* Hf4ZrS10 (C2/m), As substituting for S (site 1 of 5), 10% As: HSE06+D3(BJ) computed max. energy gap near EF 0.367 eV, computed ε(lowest unoccupied) − ε(highest occupied) 0.000 eV
* ordered CdS0.8Se0.2 (R-3m): HISS computed max. energy gap near EF 1.085 eV, computed ε(lowest unoccupied) − ε(highest occupied) 1.085 eV
* Ni2ScAsO6 (R3): HSE06 hybrid DFT computed max. energy gap near EF 4.572 eV, computed ε(lowest unoccupied) − ε(highest occupied) 4.572 eV, maximum spin magnetic moment on a single atom 1.720 μ_B
* Cd2CaCs2O4 (C2/m): HSE06 hybrid DFT computed max. energy gap near EF 2.746 eV, computed ε(lowest unoccupied) − ε(highest occupied) 2.746 eV
* Rb2ScInCl6 (R-3): HSE06 hybrid DFT computed max. energy gap near EF 4.070 eV, computed ε(lowest unoccupied) − ε(highest occupied) 4.070 eV
* ordered GaP0.625As0.375 (P1), Sb substitutional on As (Sb_As) (site 3 of 3), 1 in 6: BEEF-vdW computed max. energy gap near EF 0.971 eV, computed ε(lowest unoccupied) − ε(highest occupied) 0.971 eV
* ScSbO4 (I4_1md), neutral vacancy on the Sb sublattice (V_Sb), 24-atom cell: GW (G0W0@r²SCAN) computed max. energy gap near EF 1.079 eV, computed ε(lowest unoccupied) − ε(highest occupied) 0.988 eV
* KTaO3 (Pm-3m), Al substituting for Ta, 1 in 8: HSE06 hybrid DFT computed max. energy gap near EF 2.865 eV, computed ε(lowest unoccupied) − ε(highest occupied) 0.000 eV [expt.: undoped KTaO3 (perovskite, Pm-3m): band gap 3.5 eV]
* ilmenite-type SnCdO3: TM computed max. energy gap near EF 1.302 eV, computed ε(lowest unoccupied) − ε(highest occupied) 1.302 eV [expt.: band gap 3.07 eV (ilmenite)]
* GaInPAs (Pm), neutral vacancy on the Ga sublattice (V_Ga) (site 3 of 3), 24-atom cell: DFT (PBEsol) computed max. energy gap near EF 0.272 eV, computed ε(lowest unoccupied) − ε(highest occupied) 0.000 eV
* Cd3Zn5Te8 (Cm): HSE06 hybrid DFT computed max. energy gap near EF 1.659 eV, computed ε(lowest unoccupied) − ε(highest occupied) 1.659 eV
* LuH2O2Cl (Pnma), S substitutional on O (S_O) (site 1 of 2), 1 in 16: DD-RSH-CAM computed max. energy gap near EF 7.213 eV, computed ε(lowest unoccupied) − ε(highest occupied) 7.213 eV
* M-YTaO4 (C2/c), Cr substituting for Y, 1 in 4: HSE06 hybrid DFT computed max. energy gap near EF 4.317 eV, computed ε(lowest unoccupied) − ε(highest occupied) 4.317 eV, total magnetization of the cell 3 μ_B, maximum spin magnetic moment on a single atom 2.877 μ_B [expt.: undoped YTaO4 (C2/c): band gap 5.0 eV (transmittance)]
* Zn3CdMgTe5 (Imm2): HSE06 hybrid DFT computed max. energy gap near EF 2.130 eV, computed ε(lowest unoccupied) − ε(highest occupied) 2.130 eV
* Mo3WS2Te6 (Imm2), Se substitutional on Te (Se_Te) (next to 3 Mo), 1 in 12: HSE06 hybrid DFT computed max. energy gap near EF 0.717 eV, computed ε(lowest unoccupied) − ε(highest occupied) 0.717 eV
* chalcopyrite AgGaSe2 (I-42d), Al substituting for Ga, 1 in 10: r²SCAN+D3(BJ)-ATM computed max. energy gap near EF 0.962 eV, computed ε(lowest unoccupied) − ε(highest occupied) 0.962 eV [expt.: undoped AgGaSe2 (I-42d): band gap 1.83 eV]
* Al2GaInN4 (C2/m), neutral Ga-on-In antisite defect (Ga_In), 32-atom cell: HSE06 hybrid DFT computed max. energy gap near EF 3.295 eV, computed ε(lowest unoccupied) − ε(highest occupied) 3.295 eV
* Pb2GeBr6 (P-31m), Sb substitutional on Pb (Sb_Pb), 1 in 6: DD-RSH-CAM (remark: doubtful: the cell's symmetry or starting geometry may have kept it from a lower structure) computed max. energy gap near EF 1.700 eV, computed ε(lowest unoccupied) − ε(highest occupied) 1.345 eV, total magnetization of the cell 1 μ_B, maximum spin magnetic moment on a single atom 0.511 μ_B
* K2Te3 (Pnma), Se substituting for Te (6-fold site), 1 in 24: HSE12s computed max. energy gap near EF 1.128 eV, computed ε(lowest unoccupied) − ε(highest occupied) 1.128 eV
* Bi2SrO4 (C2/m): SOGGA computed max. energy gap near EF 2.583 eV, computed ε(lowest unoccupied) − ε(highest occupied) 2.583 eV
* Sn3Sr9O2 (P-3m1): B3LYP computed max. energy gap near EF 0.825 eV, computed ε(lowest unoccupied) − ε(highest occupied) 0.825 eV
* Ga4NPAs2 (I-42m): HSE06 hybrid DFT computed max. energy gap near EF 1.037 eV, computed ε(lowest unoccupied) − ε(highest occupied) 1.037 eV
* Ca6Ge2O (P21/c): DFT (PBEsol) computed max. energy gap near EF 0.264 eV, computed ε(lowest unoccupied) − ε(highest occupied) 0.264 eV
* stannite SnHgCu2Te4: PBE0 computed max. energy gap near EF 1.051 eV, computed ε(lowest unoccupied) − ε(highest occupied) 1.051 eV
* 1T-TiS2, Cr substitutional on Ti (Cr_Ti), 1 in 9: HSE06 hybrid DFT (remark: doubtful: the moment doesn't fit the electron count, so bands are partly filled on this k-mesh) computed max. energy gap near EF 0.585 eV, computed ε(lowest unoccupied) − ε(highest occupied) 0.000 eV, total magnetization of the cell 2.75 μ_B, maximum spin magnetic moment on a single atom 2.933 μ_B [expt.: undoped TiS2 (CdI2 type, P-3m1): band gap 0.3 eV (single crystal)]
* HgBeS2 (R3m), Al substitutional on Hg (Al_Hg), 1 in 13: DFT (PBEsol) computed max. energy gap near EF 0.908 eV, computed ε(lowest unoccupied) − ε(highest occupied) 0.000 eV
* Hf3Sn2S3Se7 (P3m1), neutral S vacancy (site 2 of 3), 45-atom cell: r²SCAN+D3(BJ) (remark: doubtful: the moment doesn't fit the electron count, so bands are partly filled on this k-mesh) computed max. energy gap near EF 0.210 eV, computed ε(lowest unoccupied) − ε(highest occupied) 0.000 eV
* SnSb2Te4 (R-3m), Tl substituting for Sn, 1 in 4: HSE06 hybrid DFT computed max. energy gap near EF 0.381 eV, computed ε(lowest unoccupied) − ε(highest occupied) 0.000 eV
* Al4In4As3Sb5 (Cm): DD-PBE0 computed max. energy gap near EF 0.619 eV, computed ε(lowest unoccupied) − ε(highest occupied) 0.619 eV
* tetragonal RbCaH2F (P4/mmm, No. 123), K incorporated on the Rb sublattice, 1 of 6 replaced: r2SCAN meta-GGA computed max. energy gap near EF 3.553 eV, computed ε(lowest unoccupied) − ε(highest occupied) 3.553 eV
* ScYN2 (Cmmm), O substitutional on N (O_N) (site 4 of 4), 1 in 24: HSE06 hybrid DFT (remark: doubtful: the k-mesh, or the interpolation on it, may be too coarse) computed max. energy gap near EF 1.008 eV
* Cd3ZnS3Te (P3m1), Au substituting for Zn, 1 in 4: HSEsol (remark: doubtful) computed max. energy gap near EF 1.071 eV, total magnetization of the cell 0.000 μ_B, maximum spin magnetic moment on a single atom 0.000 μ_B